Computed values

phonons alone in PBEsol, at 300 K run on rutile IrO2 finished: mean free path of electrons at 300 K = 16.3 nm
r²SCAN+rVV10 run on SrPb2I6 (space group P321) finished: density = 6.09 g/cm³, cohesive energy = 2.95 eV/atom
DFT (r2SCAN) run on CaTl3 (space group #221) finished: volume = 28.1 Å³/atom; vs measured: volume = 27.54 Å³/atom (diffraction)
DFT (r2SCAN) run on MnOs (space group #221) finished: largest atomic moment = 3.26 μB, magnetisation = 1.31 T, size of the spin polarisation at Fermi level = 81 %, lead of parallel spins over the best other order = 72 meV per magnetic atom
DFT (r2SCAN) run on Sn2Re6Se11 (space group #167) finished: calculated band gap = 1.12 eV
r²SCAN+rVV10 run on LiLa2Rh (space group Fm-3m) finished: calculated band gap = 0.00 eV
hybrid DFT (HSE06) run on α-TeO2 (space group #92) finished: calculated least direct gap = 4.26 eV; vs measured: smallest direct gap = 3.79 eV (alpha-TeO2 (paratellurite), powder, diffuse reflectance spectroscopy)
DFT-PBEsol run on NbGeSb (space group #129) finished: phonon-limited resistivity at 300 K along the best direction = 31.78 μΩ cm, ratio of the highest to the lowest resistivity by direction = 1.40, phonon-limited resistivity at 77 K by Ziman's formula = 4.74 μΩ cm, rise of the phonon-limited resistivity with temperature at 300 K = 0.37 % per K, Drude lifetime of the electrons at 300 K = 28.3 fs, plasma energy in PBEsol = 2.22 eV
DFT-PBEsol run on GeOsS (space group Pmn21) finished: density = 10.36 g/cm³
DFT (r2SCAN) run on LuAu2In (space group #225) finished: phonon-limited resistivity at 300 K along the best direction in r2SCAN = 17.50 μΩ cm, ratio of the highest to the lowest resistivity by direction in r2SCAN = 1, phonon-limited resistivity at 77 K by Ziman's formula in r2SCAN = 4.04 μΩ cm, rise of the phonon-limited resistivity with temperature at 300 K in r2SCAN = 0.339 % per K, Drude lifetime of the electrons at 300 K in r2SCAN = 6.0 fs, plasma energy in r2SCAN = 6.80 eV
r²SCAN+rVV10 run on KTlWO4 (space group #12) finished: calculated least direct gap = 4.49 eV
r²SCAN with spin-orbit coupling run on In2AlAsTe3 (space group Pm) finished: Rashba coefficient of the valence edge in r2SCAN = 0.58 eV Å, valley splitting of the valence edge in r2SCAN = 0.000 meV
hybrid DFT (HSE06) run on HgPdCl6 (space group #163) finished: calculated least direct gap = 1.88 eV
hybrid DFT (HSE06) run on CaHg2B6O12 (space group #2) finished: calculated least direct gap = 5.11 eV, calculated band gap with spin-orbit coupling = 5.03 eV, density = 4.43 g/cm³, energy above competing phases = 38 meV/atom
r²SCAN+rVV10 run on La2ThBe3Si3 (space group #193) finished: volume = 19.9 Å³/atom
r²SCAN+rVV10 run on CsNaHfSe3 (space group #63) finished: energy of formation = -1.53 eV/atom
hybrid DFT (HSE06) run on Bi2Ge2TeSe4 (space group #164) finished: calculated least direct gap = 1.10 eV
hybrid DFT (HSE06) run on TiO(SeO4) (space group #15) finished: calculated least direct gap = 4.41 eV
an independent-particle absorption spectrum (r²SCAN+rVV10, shifted to HSE06's gap) run on Rb2SnI6 (space group #225) finished: limiting solar efficiency of a film 100 nm thick = 8.7 %, birefringence at 589 nm = 0.000, refractive index at 589 nm = 2.21, calculated height of the onset of absorption above the band gap = 0.58 eV
DFT (r2SCAN) run on Ba4PtS3 (space group #123) (remark: without LO-TO splitting) finished: top optical phonon = 220 cm-1
hybrid DFT (HSE06) run on Rb2W4O13 (space group #57) finished: calculated least direct gap = 3.99 eV
r²SCAN+rVV10 run on SrPtN (space group #131) finished: volume = 18.5 Å³/atom
DFT (r2SCAN) run on CaPd2Al2 (space group #139) finished: net moment = 0.00 μB/atom
r²SCAN+rVV10 run on RbTaOCl4 (space group P2/c) finished: lowest optical vibration at Γ = 34 cm⁻¹, highest vibration at Γ, with the longitudinal shift = 783 cm⁻¹, mean frequency of the polar vibrations = 155 cm⁻¹